Simulation summary

When KRbSn₂O₃ (R3̄m) ((0001) biaxial strain, ε = +1.6%) is calculated with HSE06@PBE, the computed direct gap E_g,dir is 1.636 eV.
We ran PET-OMat-S (machine-learned potential) on Ti₃CoPd₂Ge₃ (Amm2) and found that its Hill-averaged shear modulus G_H is 62.74 GPa and its E_VRH is 165.2 GPa.
We ran PBEsol on LaCrO3 (Pm-3m) (on the lattice of LaVO3) and found that its mean nearest-neighbor separation is 2.080 angstrom and its mean bond length between the Cr site and its 6 nearest neighbours is 1.921 angstrom.
When MnP-type rhodium monogermanide is calculated with PET-OMAD-S (machine-learned potential), the mean atomic volume is 14.8 Å3/atom. When it is measured, the volume is 15.01 Å³/atom (diffraction).
We ran GFN1-xTB (tight binding) on W₂MoReS₈ (P3m1) (remark: doubtful: it relaxed to a cell whose proportions differ from the given one's by over 8%) and found that its lowest ω_opt(Γ) (< 0 if imaginary) is 12.82 1/cm.
When W₂SSe₃ (C2/m) ((100) biaxial strain, ε = +1%) is calculated with PBE+D3(BJ), the energy relative to the unstrained structure is 2.722 meV atom⁻¹ and the ⟨σ_∥⟩ (tension positive) is 2.400 GPa.
We ran r2SCAN on NaPF₄ (R3̄m) and found that its ΔH_f is -2.11 eV atom⁻¹.
We ran PBEsol on W3MoO12 (P4/mmm) (-3% uniaxial strain along [100], other dimensions held) and found that its energy relative to the unstrained structure is 27.67 meV atom⁻¹ and its σ_uniaxial (tensile > 0) is -22.12 GPa.
We ran PBEsol on YAlIn₂N₄ (Pmm2) and found that its average electron effective mass is 0.09 mₑ.
We ran revTPSS on WMoC (I4̄m2) (+1.6% uniaxial strain parallel to [110]) and found that its DOS within ~0.2 eV of E_F is 0.411 states/eV per atom.
We ran PBE+U on double perovskite La₂IrFeO₆ and found that its mean atomic volume is 12.7 Å3/atom.
When Mn₃Fe₃Ga₂ (C2/m) ((010) biaxial strain, ε = +2.4%) is calculated with r2SCAN, the DOS within ~0.2 eV of E_F is 0.537 states/eV per atom, the spin polarisation in the vicinity of the Fermi level is -11.52 % and the highest spin magnetic moment among all atomic sites is 2.869 μ_B.
We ran PBE on an ultrathin sheet of tantalum(IV) telluride and found that its DOS within ~0.2 eV of E_F is 0.966 states/eV per atom.
We ran PET-OMat-S (machine-learned potential) on ZrPt₂NiGe₄ (Pm) (+2% uniaxial strain parallel to [010]) and found that its mean atomic volume is 17.1 Å3/atom.
We ran LDA on NbW2MoSi8 (P2/m) and found that its shortest Mo–neighbor distance in the first coordination shell is 2.604 angstrom and its distance from Mo to its farthest first-shell neighbor is 2.623 angstrom.
We ran PBEsol0 on nickel orthogermanate (Fd3̄m) and found that its computed band gap E_g is 4.38 eV.
We ran PET-MAD-S 1.6 (machine-learned potential) on RuGe2 (Cmce) and found that its mean atomic volume is 16.0 Å3/atom.
We ran PBE on Ba₂RuPbO₆ (P4/mmm) (+2.4% uniaxial strain parallel to [100]) and found that its highest spin magnetic moment among all atomic sites is 1.837 μ_B.
When hexagonal zinc telluride (P6₃mc) is calculated with LDA, the mean atomic volume is 27.3 Å3/atom. Measurements on ZnTe (P63mc) find a volume of 27.59 Å³/atom (diffraction).
We ran r2SCAN on HfTi₅N₆ (P6̄m2) and found that its crystallographic density D_x is 7.028 g/cc, its mean nearest-neighbor separation is 2.141 angstrom, its a is 2.971 angstrom, its c-axis lattice parameter is 15.51 angstrom and its mean bond length between the Ti site and its 6 nearest neighbours is 2.138 angstrom.
We ran MACE-MPA-0 (machine-learned potential) on Mg₂LaTaO₆ (C2/m) and found that its mean atomic volume is 13.9 Å3/atom.
We ran PBE on CoCuAl₂ (P4/mmm) (at a pressure of 4 GPa) and found that its mean atomic volume is 12.2 Å3/atom.
We ran MACE-MPA-0 (machine-learned potential) on LaZnTl (P63/mmc) and found that its ΔH_f is -0.37 eV atom⁻¹.
We ran PBE on YScIn₂N₄ (Pmm2) (remark: without LO-TO splitting) and found that its highest-frequency Γ mode without LO–TO splitting is 559 1/cm.
We ran PET-OMat-S (machine-learned potential) on Fe₂Pt₃Pd₃ (P4̄m2) and found that its Hill-averaged shear modulus G_H is 72.01 GPa, its E_VRH is 189.6 GPa, its C11 is 230.2 GPa, its C12 is 142.2 GPa, its C13 is 143.9 GPa and its C33 is 230.7 GPa.
We ran SevenNet-l3i5+D3(BJ) (machine-learned potential) on zinc monoxide ((0001) biaxial strain, ε = -2.4%) (remark: without LO-TO splitting) and found that its highest-frequency Γ mode without LO–TO splitting is 552 1/cm. In experiments on unstrained ZnO (P63mc), the highest zone-centre phonon is 551.7 cm⁻¹ (single crystal, 10 K, inelastic neutron scattering).
When PbSiF6 (R-3) (+0.5% biaxial strain in the (10-10) plane) is calculated with PBEsol (remark: doubtful), the orientationally averaged effective hole mass (harmonic average) is 4.393 mₑ.
We ran PBEsol on CaMn2SbBi (P3m1) (+0.8% uniaxial strain along [11-20]) and found that its highest spin magnetic moment among all atomic sites is 3.786 μ_B.
We ran HSE03 on Sr2CaGa3Sn3H3 (R3) and found that its computed band gap E_g is 0.74 eV.
We ran LDA on MnAuP (P6̄2m) and found that its computed band gap E_g is 0.00 eV.
We ran PET-OMat-S (machine-learned potential) on MnN (I-4m2) (-1.5% biaxial strain in the (001) plane) and found that its mean atomic volume is 9.9 Å3/atom.
When GaIn₅N₆ (P3m1) is calculated with PET-OMat-S+D3(BJ) (machine-learned potential), the ΔH_f is -0.11 eV atom⁻¹.